Computed values

r2SCAN meta-GGA gives HfZrO4 (I41/a) a calculated VBM–CBM gap of 4.84 eV. PBE0@PBE predicts that N5NbTa2 (#36) has a calculated VBM–CBM gap of 2.84 eV. DFT (PBE) gives C2GeSi2Sn (#156) a compression modulus of 107 GPa. r2SCAN meta-GGA predicts that the (110) surface of B2 RuAl (Pm-3m) (4.2 Å film) has a work function Φ of 4.73 eV. DFT (PBEsol) predicts that the V_N[0] defect (next to 4 Mo and 2 Ti) in MoN2Ti (#12) (32-atom simulation cell) has an average displacement of first-nearest-neighbor atoms away from the defect site of 0.053 Å and a largest host-atom relaxation distance of 0.070 Å. PBE+D3(BJ) predicts that the Si_Bi defect (site 3 of 3) in Bi3SbSe2Te4 (#8) (1 out of 9) has a unit-cell edge length a of 7.349 Å, a b-axis length of 4.233 Å, a c of 19.82 Å, an avg. dopant–NN distance (6 neighbors) of 2.887 Å and a volumetric strain based on volume per atom of -1.949 %. MACE-MPA-0 (machine-learned potential) predicts that orthorhombic CKNS has a cell volume per atom of 22.2 Å³/atom. In the lab, it shows a volume of 20.93 Å³/atom (diffraction). DFT-LDA predicts that bcc Ta has an electronic density of states near the Fermi level (within about 0.2 eV) of 1.323 states/eV per atom and a Fermi-surface average of vF of 6.103 10⁵ m/s. r2SCAN meta-GGA predicts that the In_P[0] defect (site 3 of 3) in In6NP5 (#3) (24-atom simulation cell) (remark: doubtful) has a total spin moment ms of the cell of 0.221 μ_B and a largest single-site spin moment (m_max) of 0.035 μ_B. r2SCAN meta-GGA gives Al7As4BSb4 (#6) a mean separation ⟨d⟩ between boron and its 4 closest neighbors of 2.290 Å and a mean separation ⟨d⟩ between aluminum and its 4 closest neighbors of 2.571 Å. DFT (PBEsol) predicts that a (100)-oriented surface of Ge2TiV (#44) (8.0 Å thick film) has an electronic density of states near the Fermi level (within about 0.2 eV) of 0.826 states/eV per atom. DFT (PBE) gives a 2D sheet of Te4TiW an electronic density of states near the Fermi level (within about 0.4 eV) of 0.718 states/eV per atom. DFT-LDA gives the V_Ga[0] defect (site 2 of 5) in Ga5InN6 (#156) (36-atom supercell, referenced to the pure elements) (remark: doubtful: it includes the strain energy of another functional's geometry) a formation energy E_f of 8.29 eV. DFT (PBEsol) gives Mo substituting for Al (site 3 of 3) in Al3GaO6 (R3) (1 in 12) a unit-cell edge length a of 4.871 Å, a c of 13.24 Å, an avg. dopant–NN distance (6 neighbors) of 2.070 Å and a volumetric strain based on volume per atom of 2.550 %. rigid-ion Morse (force field) gives SnTiO4 (Pmmm) a cell volume per atom of 11.2 Å³/atom. AM05 predicts that the Pd_Pt defect in NiPtSi2Ti2 (#31) (1 out of 4) (remark: doubtful: it includes the strain energy of another functional's geometry) has a substitution energy E_sub of 0.54 eV.